{"compound": "rhombohedral SrTaN2", "space_group": "R-3m, No. 166", "method": "BEEF-vdW", "volume per atom [Å³/atom]": 13.5}
{"compound": "orthorhombic SrSnS2", "space_group": "Pmc21, No. 26", "method": "rVV10", "volume per atom [Å³/atom]": 27.1}
{"compound": "monoclinic In3Al3As2N3Sb", "space_group": "Cm, No. 8", "method": "DFT (PBEsol)", "volume per atom [Å³/atom]": 19.1}
{"compound": "trigonal NiCu2", "space_group": "P-3m1, No. 164", "method": "vdW-DF2", "volume per atom [Å³/atom]": 12.5}
{"compound": "orthorhombic AsOF", "space_group": "Pna21, No. 33", "system": "+2% axial strain in the [001] direction", "method": "rVV10", "remark": "doubtful: it relaxed to a cell whose proportions differ from the given one's by over 8%", "volume per atom [Å³/atom]": 16.6}
{"compound": "trigonal Mg2Cd4S3Se3", "space_group": "P3m1, No. 156", "system": "at 3 GPa", "method": "DFT (PBEsol)", "volume per atom [Å³/atom]": 24.4}
{"compound": "monoclinic ScInGa2N4", "space_group": "P2/m, No. 10", "system": "+1% axial strain in the [001] direction", "method": "r2SCAN meta-GGA", "volume per atom [Å³/atom]": 10.8}
{"compound": "trigonal ScCu3Al2O6", "space_group": "P-3m1, No. 164", "method": "DFT (PBEsol)", "volume per atom [Å³/atom]": 10.8}
{"compound": "orthorhombic Hf3Mn2In", "space_group": "Cmmm, No. 65", "method": "DFT (PBEsol)", "volume per atom [Å³/atom]": 17.1}
{"compound": "rhombohedral Ir2NiAg2", "space_group": "R-3m, No. 166", "method": "optPBE-vdW", "volume per atom [Å³/atom]": 15.2}
{"compound": "tetragonal Sr4TeSe3", "space_group": "P4/mmm, No. 123", "method": "DFT (PBEsol)", "volume per atom [Å³/atom]": 31.4}
{"compound": "tetragonal LaRuIrGa2", "space_group": "I-4m2, No. 119", "method": "r2SCAN+SOC", "volume per atom [Å³/atom]": 18.8}
{"compound": "monoclinic Na2TiCrS4", "space_group": "P2/m, No. 10", "method": "DFT (PBEsol)", "remark": "doubtful", "volume per atom [Å³/atom]": 17.3}
{"compound": "ilmenite-type sodium metaniobate", "space_group": "R-3, No. 148", "system": "ε_biax = -1% in the (0001) plane", "lab value": "unstrained NaNbO3 (R-3): volume = 12.83 Å³/atom (diffraction)", "method": "r2SCAN meta-GGA", "volume per atom [Å³/atom]": 12.6}
{"compound": "Rh2CuTi3", "space_group": "Cmmm", "method": "r2SCAN+rVV10", "volume per atom [Å³/atom]": 14.4}
{"compound": "cubic In4BiSb3", "space_group": "P-43m, No. 215", "method": "MACE-MPA-0 (machine-learned potential)", "volume per atom [Å³/atom]": 36.9}